Calculations on anatase TiO2 in I41/amd (+3% biaxial strain in the (100) plane) with PET-OMAD-S (machine-learned potential) yield a volume of 12 Å³/atom. When unstrained TiO2 (I41/amd) is measured, the volume is 11.17 Å³/atom (diffraction).